According to r2SCAN+rVV10, lacunar spinel GaMo₄S₈ [F4̄3m, No. 216] has a ΔEf of -0.94 eV per atom.

According to revTPSS, rock-salt RbBr [Fm-3m] has a ΔEf of -1.83 eV per atom. Experimentally, RbBr (Fm-3m) has a formation enthalpy of -389.2 kJ/mol (298 K).

At the r2SCAN0 level, In₆S₇ (hexaindium heptasulfide) [P2₁/m, No. 11] shows a ΔEf of -0.76 eV per atom.

At the AM05 level, FeAl [Pm-3m] shows a ΔEf of -0.33 eV per atom. When it is measured, the formation enthalpy is -50 kJ/mol (thermochemical measurement).

According to r2SCAN+rVV10, Cr3Si-type Mo₃Al has a ΔEf of -0.25 eV per atom.

According to RPBE, chalcopyrite copper aluminum ditelluride has a ΔEf of -0.35 eV per atom.

According to PBE0, Rh2S3 [Pbcn] has a ΔEf of -0.75 eV per atom. Measurements on it find a formation enthalpy of -260 kJ/mol, or -0.54 eV/atom (298 K, thermochemical tables).

At the r2SCAN+D3 level, awaruite (FeNi₃) shows a ΔEf of -0.13 eV per atom.

According to MS2, B₆P (boron subphosphide) [R3̄m, No. 166] has a ΔEf of -0.33 eV per atom. In the lab, B6P (R-3m) shows a formation enthalpy of -129.7 kJ/mol (298 K, from white phosphorus; uncertainty up to 25 kcal/mol; assumed Debye temperature used, vapour equilibrium).

At the DFT-LDA level, Be₄B (tetraberyllium boride) [P4/nmm, No. 129] shows a ΔEf of -0.02 eV per atom. Experiment gives it a formation enthalpy of -18.8 kcal/mol (298 K).

At the rVV10 level, BiTaO4 [Pnna] shows a ΔEf of -2.41 eV per atom.

At the GGA-PBEsol level, NbMn₂ [P6₃/mmc, No. 194] shows a ΔEf of -0.14 eV per atom. Experiment gives it a formation enthalpy of -45.2 kJ/mol, or -0.156 eV per atom (at 298 K, by drop calorimetry).

At the BEEF-vdW level, UAl₃ (uranium trialuminide) [Pm3̄m, No. 221] shows a ΔEf of -0.23 eV per atom. In experiments on UAl3 (Pm-3m), the formation enthalpy is -27.3 kcal/mol, or -0.296 eV/atom (298 K).

At the DFT-LDA level, tolbachite (copper(II) chloride) [C2/m, No. 12] shows a ΔEf of -0.67 eV per atom. Experimentally, CuCl2 (C2/m) has a formation enthalpy of -220.1 kJ/mol (298 K).

At the r2SCAN+D3 level, LaNiC₂ (lanthanum nickel carbide) [Amm2, No. 38] shows a ΔEf of -0.34 eV per atom.

At the rVV10 level, Cd₄As₂Br₃ [Pa3̄, No. 205] shows a ΔEf of -0.49 eV per atom.

According to r2SCAN+rVV10, Na₂IrO₃ (sodium iridate) [C2/m, No. 12] has a ΔEf of -1.40 eV per atom.

At the r2SCAN+D4 level, Ni2SiO4 [Fd-3m] shows a ΔEf of -2.00 eV per atom. When Ni2SiO4 (Fd-3m) is measured, the formation enthalpy is -328 kcal/mol (spinel, 298 K).

At the r2SCAN+D4 level, antifluorite magnesium plumbide shows a ΔEf of -0.19 eV per atom. Experimentally, it has a formation enthalpy of -52.7 kJ/mol, or -0.182 eV/atom (fluorite, 298 K).

According to r²SCAN, MgTe₂O₅ [Pbcn, No. 60] has a ΔEf of -1.60 eV per atom.

According to PBE0, corundum-type Mg₄Nb₂O₉ has a ΔEf of -2.86 eV per atom. As measured, it has a formation enthalpy of -4424 kJ/mol (powder, DSC heat of reaction of MgO with Nb2O5).

At the optB86b-vdW level, L21 Ru₂MnGa shows a ΔEf of -0.24 eV per atom.

According to revPBE+D3, U3Si [I4/mcm] has a ΔEf of -0.29 eV per atom. Experiment gives it a formation enthalpy of -22 kcal/mol (298 K).

At the r2SCAN0 level, KBaB₅O₉ [P2₁/c, No. 14] shows a ΔEf of -2.79 eV per atom.

According to rVV10, GaAs (gallium arsenide) has a ΔEf of -0.32 eV per atom. In the lab, it shows a formation enthalpy of -17 kcal/mol (298 K).

According to rev-vdW-DF2, jeppeite (potassium hexatitanate) has a ΔEf of -3.11 eV per atom.

At the DFT-LDA level, IrSe2 [Pnma] shows a ΔEf of -0.38 eV per atom.

At the GGA-PBE level, TlCr5Se8 [C2/m] shows a ΔEf of -0.54 eV per atom.

According to r2SCAN+D4, cubic mercury telluride [F4̄3m, No. 216] has a ΔEf of -0.18 eV per atom. In experiments on HgTe (F-43m), the formation enthalpy is -33.9 kJ/mol (298 K).

At the HSE06+D3 level, KCu4AsS4 [P21] shows a ΔEf of -0.47 eV per atom.

At the r2SCAN+D4 level, NaGe₃P₃ [Pmc2₁, No. 26] shows a ΔEf of -0.21 eV per atom.

At the vdW-DF3-opt2 level, CrB-type niobium monoboride [Cmcm, No. 63] shows a ΔEf of -0.81 eV per atom.